Simulation summary

crystal  space group  system  functional  remark  result  expt.
rock salt titanium nitride  -  -  LDA  -  volume 9.1 Å³/atom  volume 9.51 Å³/atom (diffraction)
face-centered cubic palladium  -  under biaxial strain of +2.25% in the (001) plane  PBEsol  -  calculated band gap 0.00 eV  unstrained Pd (Fm-3m): band gap 0 eV (a metal, no gap)
LiPN2  I-42d, tetragonal  at 10 GPa  PBEsol  without LO-TO splitting  highest zone-center phonon 1068 cm-1  -
cubic barium fluoride  Fm-3m, cubic  -  PBEsol  -  electron effective mass 0.48 m_e  -
α-diplatinum silicide  -  -  PBEsol  -  resistivity at 300 K 4.2 μΩ cm  Pt2Si (I4/mmm): resistivity 35.2 μΩ cm (film, 295 K, four-point probe)
Mg2Ag2SbAs  P-4m2  -  PBEsol  -  density 6.012 g/cm³; mean distance to the nearest neighbour 2.733 Å; mean distance from Sb to its 4 nearest neighbours 2.782 Å; mean distance from As to its 4 nearest neighbours 2.708 Å  -
TiTaSi2  P4/mmm, tetragonal  -  LDA  -  volume 14.5 Å³/atom  -
rock salt barium sulfide  Fm-3m, cubic  under biaxial strain of -1% in the (001) plane  HSE06  -  calculated band gap 3.05 eV  unstrained BaS (rock salt, Fm-3m): band gap 3.78 eV (indirect)
AlB2-type titanium diboride  -  [1-100] axis strained by +2.4%, remaining dimensions unchanged  r2SCAN  without LO-TO splitting  highest zone-center phonon 867 cm-1  -
Ca4TeS3  Pm-3m  -  revPBE  -  electron effective mass 0.39 m_e  -
zinc blende indium phosphide  F-43m, cubic  -  HSE06  -  calculated band gap 1.31 eV  band gap 1.35 eV (sphalerite, at Γ)
fluorite-type LaH2  Fm-3m  +3% biaxial strain in the (001) plane  PBEsol  -  lowest optical phonon at the zone centre (negative if imaginary) 805.6 cm⁻¹; resistivity from phonons at 300 K (in the basal plane) 18.64 μΩ cm; resistivity from phonons at 300 K (along c) 15.29 μΩ cm; electron-phonon coupling constant λ 0.201; electrons' mean free path at 300 K 10.01 nm  unstrained LaH2 (Fm-3m): resistivity 30 μΩ cm (295 K)
MoP  P-6m2  -  PBEsol  -  density of states within about 0.2 eV of the Fermi level 0.384 states/eV per atom; mean Fermi velocity 6.312 10⁵ m/s; shear modulus (Hill average) 145.6 GPa; Young's modulus (Hill average) 362.9 GPa; elastic constant C11 365.8 GPa; elastic constant C12 131.2 GPa  -
antifluorite Na2S  Fm-3m  +1.5% biaxial strain in the (110) plane  LDA  -  calculated smallest direct gap 2.302 eV  -
cubic diamond (carbon)  -  under biaxial strain of -1.6% in the (001) plane  PBE  -  volume 5.5 Å³/atom  unstrained C (Fd-3m): volume 5.67 Å³/atom (313 K, diffraction)
Ta  Im-3m  -  PBEsol  -  volume 17.7 Å³/atom  volume 18.01 Å³/atom (diffraction)